DFT results

Task: estimate the r2SCAN with HSE06 band edges result for K on Ba's site in Ba3Bi2(PO4)4 (C2/c) (site 8f at 0.22 0.06 0.77) (remark: further charges may be stable).
Answer: no. of unpaired e⁻ (charge 0) 1 and no. of unpaired e⁻ (charge -1) 0.00

Q: What does r2SCAN with HSE06 band edges give for a Li atom occupying a Mg lattice site in MgMoO<sub>4</sub>·H<sub>2</sub>O (P-1)?
A: The (0/1−) level relative to the valence band maximum is 1.97 eV and the (0/1−) level's depth below the conduction band minimum is 3.72 eV.

Q: What does DD-RSH-CAM give for a vacancy on the O sublattice in Sc<sub>2</sub>Sr<sub>3</sub>O<sub>6</sub> (I4/mmm) (8g site at (0, 0.5, 0.08)) (remark: further charges may be stable)?
A: The (2+/1+) level relative to the valence band maximum is 3.88 eV, the (2+/1+) level's depth below the conduction band minimum is 1.64 eV, the (1+/0) level relative to the valence band maximum is 4.51 eV and the (1+/0) level's depth below the conduction band minimum is 1.01 eV.

Task: estimate the DFT (r2SCAN) result for BaSi<sub>4</sub>O<sub>9</sub> (P321).
Answer: hull distance 30 meV/atom, atomization energy per atom 6.39 eV/atom and mass density 3.98 g cm⁻³

Task: estimate the r2SCAN with HSE06 band edges result for an Al atom occupying a Sn lattice site in chalcopyrite SnZnN<sub>2</sub> (atomic chemical potentials pinned by the products of host decomposition).
Answer: defect formation energy ΔH<sub>D</sub>,q (q = 0, E<sub>F</sub> = E<sub>V</sub>) 1.99 eV and defect formation energy ΔH<sub>D</sub>,q (q = -1, E<sub>F</sub> = E<sub>V</sub>) 2.04 eV

Q: What does r2SCAN+rVV10 give for the (001) surface of Rb4P21I (Cmcm) (ending in half a plane of Rb over 2 P)?
A: The tensile surface stress τ averaged over in-plane directions is -0.1 N/m.

Task: estimate the DFT (r2SCAN) result for the (01-12) surface of Ir<sub>2</sub>CaBa<sub>7</sub>O<sub>12</sub> (R32) (outermost layer 2 Ba (out of Ba<sub>3</sub>Ca), subsurface O, from the bulk band edges) (remark: The ionisation energy lies outside the usual range, so it may be wrong).
Answer: IP 1.27 eV

Q: What does r2SCAN with HSE06 band edges give for an Al atom occupying a Sn lattice site in SnBiSbO<sub>6</sub> (P-31c) (remark: further charges may be stable)?
A: The no. of unpaired e⁻ (charge 0) is 1 and the no. of unpaired e⁻ (charge -1) is 0.00.

Q: What does DFT (r2SCAN) give for the (112) surface of Cu<sub>2</sub>CaF<sub>8</sub> (I422) (outermost layer F, subsurface 2 F)?
A: The surface energy σ is 0.35 J m⁻².

Task: estimate the DFT (r2SCAN) result for a dilute Al solute in NbO (Pm-3m) (remark: it replaces Nb).
Answer: solution energy at the solubility limit 2.47 eV and change in volume on solute incorporation -4.0 Å³ per solute atom

Q: What does r2SCAN+U give for perovskite MnCaO<sub>3</sub> (Pnma)?
A: The ΔH<sub>f</sub> is -2.54 eV/atom.
In experiments on it, the formation enthalpy is -1238 kJ/mol (powder).

Q: What does PBE0 give for a defect pair of a Mg atom occupying a Zr lattice site and an Y atom occupying a Zr lattice site in monoclinic ZrO<sub>2</sub> (P2<sub>1</sub>/c) (remark: the host may rearrange around Mg_Zr(+1))?
A: The binding energy for (Mg<sub>Zr</sub>-Y<sub>Zr</sub>)<sup>0</sup> formed from Mg<sub>Zr</sub><sup>1+</sup> + Y<sub>Zr</sub><sup>1-</sup> (> 0 is attractive) is 0.64 eV.